First-principles data

PET-OMat-S (machine-learned potential) predicts that CaIn2 (P63/mmc) has a mean atomic volume of 28 Å³/atom.
SOGGA predicts that Ag₂Cu₄Ir (#44) has a DOS near EF (about ±0.2 eV) of 0.563 states/eV per atom.
TPSS predicts that TaIr3Al2 (P4/mmm) (at 10 GPa) has a DOS near EF (about ±0.2 eV) of 0.256 states/eV per atom.
r2SCAN+rVV10 gives Ti₂BiSb₃ (#42) (+1% biaxial strain in (001), no Poisson relaxation) a DOS near EF (about ±0.2 eV) of 0.314 states/eV per atom.
DFT-HSE06 predicts that Sr2AsBr (R-3m) (on the lattice of Sr2AsCl) has an elastic stiffness constant C13 of 24.83 GPa, an elastic stiffness constant C33 of 46.79 GPa, an elastic stiffness constant C44 of 23.14 GPa, a Voigt-Reuss-Hill Poisson ratio ν_VRH of 0.255, a polycrystalline longitudinal sound velocity of 3.877 km/s and a vt (polycrystal) of 2.223 km/s.
HSEsol gives Pt2NiCu2Al5 (Cm) a calculated electronic band gap of 0.0 eV.
DFT-r2SCAN predicts that BaBi₂O₆ (#15) has a density of 6.896 g cm⁻³, a ⟨dNN⟩ of 2.177 Å, a unit-cell parameter a of 7.969 Å, a b of 19.34 Å, a c of 5.696 Å and a conventional unit cell angle β of 134.4 °.
vdW-DF2 gives Yb₄As₂O (#139) a mean atomic volume of 24 Å³/atom.
N12 predicts that Co3GaAl2 (I4/mmm) (I4/mmm order with 67% unlike pairs) has a DOS near EF (about ±0.4 eV) of 0.541 states/eV per atom and a total energy with respect to the P4/mmm-ordered phase of 4.097 meV/atom.
DFT-PBEsol gives Fe₂CoNi₉ (#123) a magnetic moment per atom of 1.0 μ_B/atom.
mBEEF gives In₅GaAs₃Sb₃ (#25) (-0.75% biaxial strain parallel to (100)) a power reflection coefficient at 589 nm of 39.24 %, an index of refraction at 589 nm of 3.915, an index of refraction at 193 nm of 0.943 and an extinction coefficient at 193 nm of 2.216.
PET-OMat-S (machine-learned potential) gives TiRh₆Ga (#123) (remark: without LO-TO splitting) a highest Γ-point phonon frequency of 219 cm^-1.
DFT-r2SCAN predicts that MgSnP₂O₈ (#12) (+0.5% biaxial strain parallel to (010)) has a mean atomic volume of 11 Å³/atom.
HSE06+D3 predicts that CO₂ (carbon dioxide) (#136) has a calculated Eg^dir of 8.740 eV, a polycrystalline shear modulus in the Voigt-Reuss-Hill approximation of 2.69 GPa, a Hill Young's modulus EH of 7.04 GPa, an elastic stiffness constant C11 of 6.14 GPa, an elastic stiffness constant C12 of 5.61 GPa and an elastic stiffness constant C13 of 5.45 GPa. As measured, CO2 (solid, Pa-3) has a Young's modulus of 13.12 GPa (80 K).
DFT-PBEsol predicts that ordered GaAs₀.₇₅Sb₀.₂₅ (#115) (using the In₄As₃Sb cell parameters) has a polycrystalline shear modulus in the Voigt-Reuss-Hill approximation of 27.08 GPa, a Hill Young's modulus EH of 57.36 GPa, an elastic stiffness constant C11 of 59.45 GPa, an elastic stiffness constant C12 of -0.72 GPa, an elastic stiffness constant C13 of 6.47 GPa and an elastic stiffness constant C33 of 51.74 GPa.
rVV10 gives C₂H₆N₄Se₂ (#14) (pressurized to 3 GPa) a mean atomic volume of 10 Å³/atom.
HSE12 predicts that V₂CrIr₉ (#123) has a calculated electronic band gap of 0.0 eV.
DFT (LDA) predicts that TiSe2 (R-3m) (+2.4% biaxial strain in the (0001) plane) has a calculated electronic band gap of 0.0 eV. In experiments on unstrained TiSe2 (1T, normal (undistorted) phase, P-3m1), the band gap is 0.08 eV (single crystal, ARPES).
DFT-HSE06 gives Y₄PdPtN₄ (#65) (using the La₄PdPtN₄ cell parameters) (remark: doubtful) a calculated electronic band gap of 0.4 eV.
MS0 predicts that HgS (mercury(II) sulfide) (#194) (remark: doubtful: it relaxed to a cell whose proportions differ from the given one's by over 8%) has a mean atomic volume of 27 Å³/atom. In experiments on HgS (F-43m), the volume is 25.05 Å³/atom (diffraction).
vdW-DF2 predicts that InGaP2 (P3m1) has a lowest optical phonon frequency at Γ (imaginary shown as negative) of 60.14 cm^-1.
WC gives ordered MgSiSb₀.₅P₀.₅As (#5) a calculated electronic band gap of 0.9 eV.
MACE-MPA-0 (machine-learned potential) gives WTiSn2Se8 (C2/m) (+1% biaxial strain in the (001) plane) a mean atomic volume of 26 Å³/atom.
HSE06+D3(BJ) predicts that Sr₃Bi₂O₄Te₂ (#166) has a calculated electronic band gap of 1.3 eV.